| Compound | Space group | System | Theory | E_vac − E_F [eV] | measured |
|---|---|---|---|---|---|
| ScGaAl (010) surface | Pnma | film thickness 8.1 Å | r2SCAN meta-GGA | 4.2 | - |
| Pd3AuSn | C2/c | (001) surface, 9.2 Å film | r2SCAN meta-GGA | 4.9 | - |
| U2Pd2Sn | P4/mbm | (100) surface, 3.7 Å film | r2SCAN meta-GGA | 3.6 | - |
| Au3Cu2 | I4/mmm | (110) surface, 6.0 Å film | r2SCAN meta-GGA | 5.0 | - |
| Ti3Ir2Pd (101) surface | P4/mmm | film thickness 11.1 Å | MGGAC | 4.2 | - |
| Na6CdGe2 (010) surface | C2/m | film thickness 10.4 Å | DFT (PBEsol) | 3.2 | - |
| BaMgAuAg (11-20) surface | R3m | film thickness 9.5 Å | r2SCAN meta-GGA | 3.1 | - |
| Ta8Ru (110) surface | I4/mmm | film thickness 13.8 Å | BEEF-vdW | 5.0 | - |
| La4CoTe2 | I4/mmm | (100) surface, 9.7 Å film | HSE06 hybrid DFT | 2.6 | - |
| ScMoC2 (11-20) surface | P63/mmc | film thickness 7.8 Å | r2SCAN meta-GGA | 3.6 | - |
| Sm-type Li (0001) surface | - | film thickness 7.4 Å | DFT (PBEsol) | 3.4 | Li (Im-3m): work function 2.93 eV |
| Ca4RhAg3 (10-10) surface | R-3m | film thickness 5.8 Å | HSEsol | 3.0 | - |